formula & symmetry & functional & remark & calculated E_gap [eV] & lab value \\
\hline
rhombohedral PbGeO3 & R-3, #148 & hybrid DFT (HSE06) & - & 4.0 & PbGeO3 (phase not stated): optical gap = 3.94 eV (powder, nanostructure, flower-like microstructures of nanorods 100-300 nm wide, optical absorption edge) \\
tetragonal Pt6Sb2P & I4/mmm, #139 & DFT (PBE) & - & 0.0 & - \\
AcOI & P4/nmm & hybrid DFT (HSE06) & - & 4.8 & - \\
AlH3 & Fd-3m & hybrid DFT (HSE06) & - & 4.3 & AlH3 (R-3c): optical gap = 3.72 eV (powder, UV-vis diffuse reflectance absorption edge) \\
triclinic La2AsO2 & P-1, #2 & hybrid DFT (HSE06) & - & 0.9 & - \\
Ho2MgSe4 spinel & - & hybrid DFT (HSE06) & 4f levels left out & 2.1 & - \\
tetragonal MgBeTe2 (magnesium beryllium telluride) & I-42d, #122 & hybrid DFT (HSE06) & - & 2.9 & - \\
trigonal InGaS3 (indium gallium sulfide) & P-3m1, #164 & r2SCAN+rVV10 & - & 1.2 & InGaS3 (P61): band gap = 2.73 eV (imaging spectroscopic ellipsometry) \\
cubic BaPtGe (barium platinum germanide) & P2_13, #198 & hybrid DFT (HSE06) & - & 0.0 & - \\
double perovskite Ba2ScSbO6 & - & hybrid DFT (HSE06) & - & 5.3 & band gap = 4.2 eV (powder, diffuse reflectance) \\
SrCa3CdF10 & Cm & r2SCAN+rVV10 & - & 6.2 & - \\
monoclinic Na3BaLaO4 (sodium barium lanthanum oxide) & C2/m, #12 & DFT (r2SCAN) & - & 3.3 & - \\
scheelite-type ZrGeO4 & - & hybrid DFT (HSE06) & - & 5.8 & - \\
pyrochlore Y2Pt2O7 & - & DFT (r2SCAN) & - & 1.8 & - \\
defect chalcopyrite ZnGa2S4 & - & hybrid DFT (HSE06) & - & 3.5 & - \\
tetragonal AcRhN (actinium rhodium nitride) & P4_2/mmc, #131 & DFT (r2SCAN) & - & 0.0 & - \\